Crystal  Space group  experiment  Method  Formation enthalpy [eV per atom]
Cd₃Cs₂Te₄  #72  -  r2SCAN, corrected for spin-orbit coupling  -0.89
alpha-SnS  -  formation enthalpy = -100 kJ/mol (298 K)  optB86b-vdW  -0.54
rock-salt LaN  Fm-3m  formation enthalpy = -1.56 eV/atom (298 K)  AM05  -1.27
YbKSiS₄  #4  -  BLYP  -1.29
CoLaGe₃  #107  -  BLYP  -0.48
Be₁₂Ti  #139  -  PBEsol  -0.14
tetragonal γ-AlLiO₂  -  formation enthalpy = -1190 kJ/mol, or -3.08 eV/atom (298 K, Kubaschewski's thermochemical tables)  BLYP  -2.98
CeB₆  #221  formation enthalpy = -351.46 kJ/mol, or -0.52038 eV/atom (298 K)  BLYP  -0.54
rhombohedral Sb₂Te₃  -  formation enthalpy = -59.05 kJ/mol (powder, 298 K, EMF with glycerol electrolyte)  PBE0  -0.12
InNaSe₂  #166  -  HSE06  -0.93
2MC-Sb₅O₇I  -  -  rVV10  -1.32
cotunnite (PbCl₂)  #62  formation enthalpy = -359.4 kJ/mol, or -1.242 eV/atom (C23, 298.15 K)  r2SCAN, corrected for spin-orbit coupling  -1.29